Hf3C2 (space group R-3m), (11-20) surface, 4.9 Å film by DFT-PBEsol => E_vac − EF 3.41 eV
cubic AuW (space group Pm-3m), (110)-oriented surface, 13.6-Å-thick slab by DFT-PBEsol => E_vac − EF 5.11 eV
HfNbZr3, (010) thin film, thickness: approx. 14 Å, indexing: ordered cell by DFT-r2SCAN => E_vac − EF 3.80 eV
tetragonal Co2CuPt3 (space group P4/mmm), (101)-oriented surface, 7.8-Å-thick slab by DFT-PBEsol => E_vac − EF 4.90 eV
tetragonal Pd2RhV2 (space group I4/mmm), (110)-oriented surface, 3.8-Å-thick slab by r2SCAN+SOC => E_vac − EF 4.69 eV
orthorhombic Ga2IrLa5 (space group Pbam), (100)-oriented surface, 19.8-Å-thick slab by DFT-PBEsol => E_vac − EF 2.59 eV
tetragonal PdRuTi4 (space group P4/mmm), (101)-oriented surface, 8.7-Å-thick slab by DFT-r2SCAN => E_vac − EF 3.38 eV
ClEuO3Ti, (100) thin film, about 9 Å thick, with sulfur in place of the outermost oxygen by DFT-PBEsol => E_vac − EF 6.45 eV
monoclinic Ag2Ga4Sc3 (space group C2/m), (001)-oriented surface, 7.3-Å-thick slab by DFT-r2SCAN => E_vac − EF 4.23 eV
CuSn2 (space group Fm-3m), (111) surface, 7.4 Å film by DFT-r2SCAN (remark: doubtful) => E_vac − EF 4.22 eV
orthorhombic CuPt5 (space group Cmmm), (010)-oriented surface, 17.4-Å-thick slab by DFT-PBEsol => E_vac − EF 5.73 eV
tetragonal AlFe2Ti3 (space group P4/mmm), (101)-oriented surface, 8.3-Å-thick slab by DFT-r2SCAN => E_vac − EF 3.75 eV
tetragonal Pt3Ti (space group I4/mmm), (100)-oriented surface, 5.8-Å-thick slab by DFT-r2SCAN => E_vac − EF 4.79 eV; vs observed: Pt3Ti (Pm-3m): work function = 5.02 eV (single crystal, (111) face, ultraviolet photoelectron spectroscopy)
monoclinic Au2NiZn2 (space group C2/m), (001)-oriented surface, 5.3-Å-thick slab by vdW-DF2 => E_vac − EF 4.82 eV
tetragonal Ir2Ni (space group I4/mmm), (110)-oriented surface, 9.5-Å-thick slab by DFT-r2SCAN => E_vac − EF 5.38 eV
tetragonal AsLaRh2Sb (space group P4/nmm), (100)-oriented surface, 4.4-Å-thick slab by MS1 => E_vac − EF 3.80 eV